DFT results

Formula; Symmetry; System; measured; Theory; Remark; Result
ZnAg3; Pm-3m; -; -; GGA-PBEsol; -; "electronic DOS in a window of about ±0.2 eV centered on the Fermi energy 0.266 states/eV per atom; mean carrier speed at the Fermi energy 11.79 10⁵ m/s; Voigt–Reuss–Hill shear modulus 33.80 GPa; E_Hill 92.45 GPa; elastic stiffness coefficient c11 139.1 GPa; elastic stiffness coefficient c12 104.9 GPa"
orthorhombic Cu2GeSe3; Imm2; -; Cu2GeSe3 (Cc): volume 21.48 Å³/atom (293 K, diffraction); PET-OMat-S (machine-learned potential); -; mean atomic volume 22.3 Å^3/atom
ZnMn2TiO6; R3; -1.5% biaxial strain in the (0001) plane; -; GGA-PBEsol; -; mean atomic volume 9.7 Å^3/atom
Ni2CuIn5; Imm2; -; -; r²SCAN; -; mean atomic volume 19.7 Å^3/atom
AgCuCoSn; Pmmm; -; -; RPA@r2SCAN; -; formation energy per atom 0.14 eV per atom
Ni2Mo3O8; P63mc; -; -; GGA-PBEsol; doubtful: this method may have relaxed the cell to another structure than the given one; net spin moment 0.30 Bohr magnetons per atom
Ga2TeSe; P3m1; -; GaTe0.5Se0.5 (alloy, monoclinic, C2/m): band gap 1.8 eV (nanostructure, photoluminescence); BEEF-vdW; -; calculated lowest direct bandgap 0.583 eV
PbHgSe2; P3m1; -; -; PET-MAD-S 1.6 (machine-learned potential); without LO-TO splitting; maximum zone-center phonon frequency (no LO-TO splitting) 181 1/cm
Hf4PbC2Se; P-6m2; -; -; HSE; -; electronic DOS in a window of about ±0.2 eV centered on the Fermi energy 0.268 states/eV per atom
Rh6CoNiAl8; I4/mmm; -1.5% equibiaxial strain in (001); -; r²SCAN; -; "electronic DOS in a window of about ±0.4 eV centered on the Fermi energy 0.356 states/eV per atom; E_strain 6.730 meV atom⁻¹; mean in-plane stress σ∥ (positive = tensile) -5.108 GPa"
In2GaAlP4; P3m1; -; -; r2SCAN+D3(BJ); -; bulk modulus K 81 GPa
YScN2; C2; -; -; r²SCAN; -; mean atomic volume 13.1 Å^3/atom
W7Ni; Im-3m; -; -; PET-OMat-S (machine-learned potential); -; "longitudinal sound velocity vl (polycrystalline) 4.887 km s⁻¹; transverse sound velocity vt of the polycrystalline aggregate 2.542 km s⁻¹; θD from the mean sound velocity 338.7 K"
Li6TaBiO8; Fmm2; uniaxial [010] strain of -3%, laterally clamped; -; r²SCAN; -; electron band mass 1.13 m₀
Nb4Al2CN; P-31m; -; -; r²SCAN; -; electronic DOS in a window of about ±0.4 eV centered on the Fermi energy 0.385 states/eV per atom
alpha-Sn2P2O7; -; -; -; r²SCAN; -; average distance from the Sn site to its 4 nearest neighbors 2.309 Å